First-principles data

HSE06+D3 predicts that monoclinic ScClIBr in C2 has a highest Γ-point phonon frequency of the simulation cell of 320.5 1/cm and a ΔE_mix vs. C2/m ScClI₂ and C2/m ScClBr₂ of 3.709 meV atom⁻¹.
HSE06 gives hexagonal perovskite CsVCl₃ (remark: not the ground state) a magnetic moment per atom of 0.60 μB per atom.
GW (G0W0@r2SCAN) predicts that rhombohedral CdAl₂S₄ (cadmium aluminum sulfide) in R-3m has a calculated minimum direct energy gap of 3.038 eV. Measurements on CdAl2S4 (I-4) find a band gap of 3.82 eV (single crystal, 295 K, transmittance and reflectance).
mBEEF gives cinnabar-type HgSe in P3221 (-1.5% biaxial strain in the (11-20) plane) a calculated band-gap energy of 1.07 eV. In experiments on unstrained HgSe (F-43m), the band gap is 0.0 eV (zero-gap material).